Calculated properties

Q: What does r2SCAN give for Ba2AgZn4Ge3 in P-4m2?
A: The bulk modulus B is 59 GPa.

Task: estimate the r2SCAN result for Fe2AlGe in P4/mmm.
Answer: Ge 4p orbital occupancy per atom 3.0 and Ge 4p-band center vs. E_F (occupied states) -4.73 eV

Task: estimate the r2SCAN result for NiZn6 in Cmcm.
Answer: ρλ product along the least favorable axis 20.0 ×10⁻¹⁶ Ω m²

Q: What does r²SCAN+rVV10 give for TaO2I in Cmcm?
A: The in-plane m_e* is 0.33 m_0, the electron DOS mass m_de is 1.2 m_0, the conduction-band effective DOS at room temperature is 3.4e+19 per cm³, the energy difference between the first and second conduction bands is 0.31 eV, the m_h is 0.85 m_0 and the intralayer hole effective mass is 0.65 m_0.

Task: estimate the r2SCAN result for Ti2NiRu in P4/mmm.
Answer: density of states at the Fermi energy 0.55 per eV per atom

Task: estimate the r2SCAN result for PaCuGe in P-6m2.
Answer: unscreened intraband plasma energy 1.01 eV, lowest volume plasmon energy E_p 15.84 eV, −ε′/ε″ (633 nm) 0.01, percentage of solar radiation absorbed by an opaque slab 48 %, visible light transmittance of a 10 nm film 26 % and width of the hyperbolic frequency range 0.00 eV

Q: What does r2SCAN give for the 237Np Mössbauer spectrum of BaBeNpN3 in P-1?
A: The Np isomer shift δ (vs. NpAl2) is -28 mm/s.

Task: estimate the r2SCAN result for Ta2NbMo in F-43m.
Answer: density of states at the Fermi energy 1.03 per eV per atom

Q: What does r²SCAN+rVV10 give for AgZnCl3 in C2/c?
A: The E above hull is 15 meV per atom, the E_coh is 2.87 eV atom⁻¹ and the ρ is 3.98 g/cm^3.

Q: What does r²SCAN+rVV10 give for ordered Hf0.5Zr0.5Bi2 in I422?
A: The bulk modulus B is 83 GPa.

Q: What does r²SCAN+U give for CuFeCr2O7 in P1?
A: The cell volume per atom is 11.7 A^3/atom.

Task: estimate the r2SCAN result for Y3Pt4Al7 in C2/m.
Answer: ρλ product along the least favorable axis 42.6 ×10⁻¹⁶ Ω m²

Task: estimate the r2SCAN result for hexagonal Mg2Ni in P6222.
Answer: mean net atomic charge of Mg from Bader analysis 1.39 e and mean net atomic charge of Ni from Bader analysis -2.78 e

Task: estimate the r2SCAN result for Ir5ZnAl4 in P4/mmm.
Answer: CIE L* 73, redness (a*) 2, b* coordinate in CIELAB colour space 5 and C*_ab 5

Experimentally, MoO3 (Pnma) has a volume of 12.69 Å³/atom (diffraction).
Q: What does r2SCAN give for MoO3 in P-1?
A: The cell volume per atom is 13.4 A^3/atom.

Task: estimate the r2SCAN result for TiNbB2 in Amm2.
Answer: cell volume per atom 11.0 A^3/atom

Task: estimate the r2SCAN result for La2Pd3GeSi4 in P-4m2.
Answer: mean net atomic charge of La from Bader analysis 1.55 e, mean net atomic charge of Pd from Bader analysis -1.06 e, mean net atomic charge of Ge from Bader analysis -0.38 e and mean net atomic charge of Si from Bader analysis 0.11 e

Task: estimate the r2SCAN result for Ca3Ni4Al7 in C2/m.
Answer: minimum nickel–aluminum bond distance d_min 2.41 Å and minimum calcium–nickel bond distance d_min 2.90 Å

Q: What does r2SCAN give for Hf2Ta5Fe6 in R-3m?
A: The first-neighbor distance r(Fe–Fe) is 2.45 Å, the first-neighbor distance r(Ta–Ta) is 2.53 Å, the minimum tantalum–iron bond distance d_min is 2.60 Å and the minimum hafnium–tantalum bond distance d_min is 2.83 Å.

Task: estimate the r²SCAN+rVV10 result for Y4SiI5 in C2/m.
Answer: ε″ (interband, 0.5 eV) 3.1, ε″ (interband, 0.75 eV) 2.6, ε″ (interband, 1 eV) 1.7, ε″ (interband, 1.25 eV) 1.4, ε″ (interband, 1.5 eV) 4.9 and ε″ (interband, 2 eV) 6.8

Task: estimate the r²SCAN+rVV10 result for Sr4PdBi2Sb2 in C2/m.
Answer: minimum palladium–antimony bond distance d_min 2.66 Å, minimum strontium–palladium bond distance d_min 3.00 Å and first-neighbor distance r(Bi–Bi) 3.19 Å

Q: What does r2SCAN give for La12Co5Sn in Immm?
A: The mean net atomic charge of La from Bader analysis is 0.77 e, the mean net atomic charge of Co from Bader analysis is -1.47 e and the mean net atomic charge of Sn from Bader analysis is -1.88 e.

When Ca2Nb2O7 (phase not stated) is measured, the band gap is 4.3 eV (powder).
Task: estimate the GW (G0W0@r²SCAN) result for pyrochlore Ca2Nb2O7.
Answer: computed E_g (direct) 3.62 eV, quasiparticle renormalization factor Z at the VBM 0.75, CBM quasiparticle weight Z 0.78, computed SOC-corrected band gap 3.61 eV and computed min. direct gap (incl. SOC) 3.61 eV

Q: What does r2SCAN give for ScHfAg2Sn2 in P3m1?
A: The formation energy from the elements is -0.30 eV atom⁻¹.